Simulation summary

Calculations on spinel cobalt gallate (lattice parameters set to MnGa₂O₄ values) with MS2 yield an electron effective mass of 0.27 electron masses.
With SCAN, we obtain for Ba₂PbGeF₁₂ (space group C2/m, No. 12) a hole mass (harmonic mean over directions) of 3.284 m_e.
With PBE, we obtain for GeCSi₆ (space group Pm, No. 6) (biaxially strained by -4.5% in the (001) plane) a longest distance from Ge to its first shell of neighbours of 2.073 Å and a strain normal to the (001) plane of 3.340 %.
Calculations on wurtzite ZnS (space group P63mc) with PBE yield a volume of 20.2 Å³ per atom. Measurements on ZnS (P63mc) find a volume of 19.81 Å³/atom (diffraction).
With HSE06@PBE, we obtain for Sr₂OsH₆ (space group Fm3̄m, No. 225) a theoretical smallest direct gap of 3.764 eV.
With r²SCAN, we obtain for NaSnP (space group P6₃mc, No. 186) a static dielectric constant of 13.6.
Calculations on ordered Ga₁.₅Al₀.₅O₃ (space group Cm, No. 8) (+1.5% axial strain in the [001] direction) with PBE yield a theoretical band gap of 2.35 eV. When Ga1.5Al0.5O3 (alloy, monoclinic beta, C2/m) is measured, the band gap is 5.15 eV (film, XPS energy loss onset).
With LAK, we obtain for TaNbAsP (space group Imm2) (-3.6% biaxial strain in the (010) plane) a volume of 16.4 Å³ per atom.